Computed values

crystal; symmetry; system; measured; theory; remark; result
InTi6Sb2; P-62m, hexagonal; -; -; DFT-HSE06; -; near-Fermi-level density of states (DOS, window half-width ≈ 0.2 eV) 0.369 states/eV per atom
MgSr3O; Pm-3m, cubic; -; -; AM05; without LO-TO splitting; maximum zone-center phonon frequency (no LO-TO splitting) 199 cm-1
NbBaP2O8; C2/m, monoclinic; +0.75% axial strain in the [100] direction; -; DFT-HSE06; doubtful: a missing or small moment may come from starting with too little spin, or none; near-Fermi-level density of states (DOS, window half-width ≈ 0.4 eV) 0.168 states/eV per atom
Ga2InBAs4; Pmm2, orthorhombic; -; -; evGW0@r2SCAN; -; calculated Eg (direct) 0.830 eV
In2SrO4; Pnma, orthorhombic; -; static permittivity 11.2 (polycrystal, infrared reflectivity); DFT-PBEsol; -; low-frequency dielectric constant 14.6
MgNaCsO2; C2/c, monoclinic; -; -; DFT-r2SCAN; -; me* 0.35 mₑ
Pb2FeWO6; Fm-3m; -; -; PBEsol+SOC; -; total magnetic moment per atom 0.40 Bohr magnetons per atom
SrAgO2; P4/mmm; -; -; optPBE-vdW; -; "elastic modulus C13 24.45 GPa; elastic modulus C33 132.9 GPa; elastic modulus C44 24.32 GPa; Poisson's ratio νH in the Hill approximation 0.284; speed of sound (longitudinal, polycrystalline) 5.065 km s⁻¹; transverse acoustic velocity vT in polycrystalline form 2.781 km s⁻¹"
InTiSb; P4/nmm, tetragonal; -; -; DFT-r2SCAN; -; heat of formation -0.22 eV/atom
BiEr2Te; R-3m, rhombohedral; -; -; DFT-r2SCAN; doubtful: the cell isn't fully relaxed; total magnetic moment per atom 1.33 Bohr magnetons per atom
PbO; Fm-3m, cubic; -; PbO (P4/nmm): volume 19.64 Å³/atom (2 K, diffraction); SevenNet-l3i5 (machine-learned potential); -; volume per atom 18.2 Å³ per atom
Pt3Ta; Pm-3m, cubic; -; -; DFT-r2SCAN; doubtful; bulk resistivity at room temperature 73.2 μΩ·cm